First-principles data

Q: What does r2SCAN (on a learned potential's structures, which DFT didn't relax again where its forces were small, with any size correction from that potential's own relaxations) give for brannerite-type zinc metavanadate [C2/m, No. 12]?
A: The migration barrier for interstitial H along the easiest path is 0.458 eV.

Q: What does r2SCAN give for monoclinic Bi$_4$P$_3$Te [Pm, No. 6]?
A: The net magnetic moment is 0.00 μB/atom.

Q: What does r2SCAN give for rhombohedral ZrCo$_4$Ga$_3$ [R$\bar{3}$m, No. 166]?
A: The formation energy is -0.27 eV/atom.

Q: What does r2SCAN give for orthorhombic ZrNiCd [Cmcm, No. 63]?
A: The volume is 17.9 Å³/atom.

Q: What does r2SCAN give for hexagonal Er$_3$CuAl$_3$Sn$_2$ [P$\bar{6}$2m, No. 189] (remark: 4f moments left out)?
A: The net magnetic moment is 0.00 μB/atom.

Q: What does r2SCAN+rVV10 give for cubic Mg$_3$CdSe$_4$ [P$\bar{4}$3m, No. 215]?
A: The density is 3.91 g/cm³, the energy above competing phases is 19 meV/atom and the cohesive energy is 3.47 eV/atom.

Task: estimate the PBEsol result for orthorhombic Gd$_3$AlO$_6$ [Cmc2$_1$, No. 36] (compare: mixture).
Answer: volume in PBEsol 13.37 Å³ per atom, formation energy in PBEsol -3.433 eV per atom and largest moment on an atom in PBEsol 6.78 μB

Q: What does the study of adsorption in HSE06+D4 (starting from r2SCAN's structures) give for the (131) surface of Li3Al2VO6 [C2/m]?
A: The adsorption energy of CO by HSE06+D4 is -0.73 eV, the adsorption energy of H2O by HSE06+D4 is -0.79 eV and the adsorption energy of CO less that of H2O by HSE06+D4 is 0.07 eV.

Task: estimate the HSE06 result for RbKTe2 [Pmc21].
Answer: calculated least direct gap 1.68 eV and calculated band gap with spin-orbit coupling 1.52 eV

Q: What does r2SCAN give for Heusler Cu$_2$MnSn?
A: The volume is 14.9 Å³/atom.
Experiment gives it a volume of 14.72 Å³/atom (diffraction).

Q: What does r2SCAN give for a dilute Cl solute in Hf2InN [P63/mmc]?
A: The heat of solution of Cl on N's site is 0.79 eV, the heat of solution of Cl on N's site at saturation is 3.48 eV and the change of volume by one atom of Cl on N's site is 10.9 Å³.

Task: estimate the r2SCAN result for monoclinic Ca$_5$Si$_2$N$_6$ [C2/c, No. 15].
Answer: formation energy -1.35 eV/atom